Calculated properties

When a neutral vacant antimony site (VSb) in Ba₂BiSb₂ (barium bismuth antimonide) (space group C2/m) (25 atoms per supercell) is calculated with DFT (PBEsol), the average outward displacement of the defect's nearest neighbors is -0.083 Å and the largest atomic shift in the host crystal is 0.506 Å. We ran RPBE on a substitutional tellurium impurity at the chlorine site (TeCl) (site 2 of 2) in BrCl₃Li₄ (space group Cmmm) (1/12 substitution) (remark: doubtful: it includes the strain energy of another functional's geometry) and found that its energy of substitution is 4.1 eV. When a sheet of InS (indium(II) sulfide) (space group P6₃/mmc) (2-layer) is calculated with DFT-LDA, the computed band gap Eg is 1.2 eV. Experimentally, bulk InS (orthorhombic, Pnnm) has a band gap of 2.11 eV (single crystal, 10 K, optical absorption). When LiBiCl4 (space group C2/m) is calculated with PBE+D3(BJ), the average spacing between neighboring layers is 5.890 Å.